DFT results

formula, symmetry, case, measured, method, volume [Å³/atom]
Pd8PtBa3, R-3m, -, -, DFT (r2SCAN), 20
YScC3N6, P21/m, 2 + 2 superlattice, -, PET-OMAD-S (machine-learned potential), 12
2H-tantalum disulfide, -, -, volume 19.18 Å³/atom (diffraction), r2SCAN+D3(BJ), 19
FeB-type zirconium monogermanide, -, -, -, DFT (PBEsol), 18
tetragonal germanium arsenide, -, -, -, r2SCAN+rVV10, 20
TiTaCN, C2/m, -, -, DFT (r2SCAN), 10
ZnBa2, I4/mmm, -, -, DFT (r2SCAN), 44
Cr4BC, P4/mbm, 2 + 2 superlattice, -, r2SCAN+rVV10, 9
YTaS4, P2/m, -, -, BEEF-vdW, 25
Mn2Fe4SiGe, P4/mmm, 2 + 2 superlattice, -, PET-OMat-S (machine-learned potential), 12
Au5Ag5Pt2, Pmma, 2 + 2 superlattice, -, PET-MAD-S 1.6 (machine-learned potential), 17
Al2Os, Pnma, -, -, DFT (r2SCAN), 14